crystal; space group; theory; cell volume per atom [A^3/atom]; measured
CaCu5-type YFe5; -; r²SCAN; 14.9; volume = 13.90 Å³/atom (diffraction)
ScCoRu; Cmcm; r²SCAN; 15.0; -
CuMg2AlSe4; I-42m; r2SCAN+rVV10; 23.6; -
Ag2GaAlTe4; I-4; r²SCAN; 30.7; -